First-principles data

- YTeI (P4/nmm): PET-OMat-S+D3(BJ) (machine-learned potential) enthalpy of formation -1.32 eV per atom
- AgGaTe$_{2}$O$_{8}$ (C2/m): MACE-MPA-0 (machine-learned potential) enthalpy of formation -1.03 eV per atom
- Au$_{2}$MnGeS$_{4}$ (I-4): r2SCAN enthalpy of formation -0.36 eV per atom
- HfAlB$_{4}$ (P6/mmm), superlattice with a 1 + 1 repeat: optB86b-vdW (ρλ)_c 13.73 10⁻¹⁶ Ω m²
- L10 TaIr: PBEsol Θ$_{D}$ (elastic) 329.9 K
- Mg3Hf3NiPd5 (Cmm2), at 4 GPa: PET-MAD-S 1.6 (machine-learned potential) (remark: without LO-TO splitting) highest phonon wavenumber at q = 0 (without LO–TO splitting) 288 cm-1
- chalcopyrite CuAlSe$_{2}$ (I-42d), under biaxial strain of +1% in the (100) plane: r2SCAN E$_{strain}$ 1.172 meV atom⁻¹, average in-plane stress (tensile positive) 0.866 GPa
- pyrochlore Lu$_{2}$Ge$_{2}$O$_{7}$: vdW-DF2 calculated bandgap 2.32 eV
- ScMn$_{2}$Si$_{2}$ (I4/mmm): LDA mean density of states in a window of roughly ±0.2 eV centred on E$_{F}$ 0.639 states/eV per atom, spin polarization near the Fermi level 25.15 %, maximum atom-resolved spin moment 1.599 μB
- HgPbZn3S3Te2 (Cm), on the lattice of CdHgZn3S3Te2: MACE-MPA-0+D3(BJ) (machine-learned potential) min. optical phonon freq. at Γ (imag. as negative) 18.98 cm-1
- Sn$_{4}$S$_{5}$Se$_{3}$ (P3m1): BEEF-vdW (remark: doubtful: it relaxed to a cell whose proportions differ from the given one's by over 8%) calculated bandgap 1.03 eV; vs experiment: SnS1.25Se0.75 (alloy, P-3m1): optical gap = 1.71 eV (300 K, piezoreflectance)
- Ba$_{2}$P$_{2}$O$_{7}$ (C2/m): AM05 hole effective mass m$_{h}$* harmonically averaged over directions 2.708 m_e